Calculated properties

Nb3Br8 (R-3m) was studied in r2SCANh, where its calculated band gap equals 1.22 eV. In the lab, Nb3Br8 (R-3m) shows an optical gap of 0.37 eV (layer-dimerized low-temperature phase, single crystal, FTIR transmission spectroscopy). TiS3 (P2_1/m) (r2SCAN+rVV10 optimized structure) was studied in LC-ωPBE, where its calculated band gap equals 5.77 eV. As measured, TiS3 (P21/m) has a band gap of 0.9 eV (77 K, photocurrent spectroscopy). Sr2PbO4-type Cd2SnO4 (structure from r2SCAN relaxation) was studied in LC-ωPBE, where its calculated band gap equals 7.32 eV. Within HSE06, corrected for spin-orbit coupling, CsCdAuS2 (Cmme) is found to have a calculated band gap of 3.06 eV. Experiment gives CsCdAuS2 (orthorhombic) a band gap of 3.06 eV. Within r2SCANh, PbFCl-type BaClF is found to have a calculated band gap of 6.72 eV. K2FeGe3Se8 (P2_1) (r2SCAN+rVV10 optimized structure) was studied in hybrid DFT (HSE06), where its calculated band gap equals 2.18 eV. Experimentally, it has a band gap of 1.95 eV (monoclinic). Within G₀W₀@r2SCAN, plus r2SCAN's shift by spin-orbit coupling, wurtzite CdS (P6_3mc) (r2SCAN+rVV10 optimized structure) is found to have a calculated band gap of 2.47 eV. As measured, CdS (P63mc) has a band gap of 2.42 eV (wurtzite, at Γ). zinc-blende ZnS was studied in DFT (r2SCAN), where its calculated band gap equals 2.70 eV. Experiment gives it a band gap of 3.54 eV (zincblende, 300 K, direct). AuSe (C2/m) was studied in r2SCANh, where its calculated band gap equals 0.70 eV. Experiment gives it a band gap of 0.7 eV (β, bulk). Within vdW-DF3-opt2, Rb5Li6B11O22 (C2) is found to have a calculated band gap of 4.28 eV. La3CuO2S3 (Pnma) was studied in r2SCAN0, where its calculated band gap equals 2.76 eV. orthorhombic Ta3N5 (structure from r2SCAN relaxation) was studied in r2SCAN's gap plus its shift to 300 K, by r2SCAN's harmonic phonons, and in part a learned potential's expansion of a structure that it relaxed and DFT didn't, where its calculated band gap equals 1.43 eV.